Calculated properties

r²SCAN-L predicts that defect chalcopyrite mercury thiogallate in I-4 has a volume of 23 Å³/atom. Experiment gives it a volume of 22.21 Å³/atom (diffraction).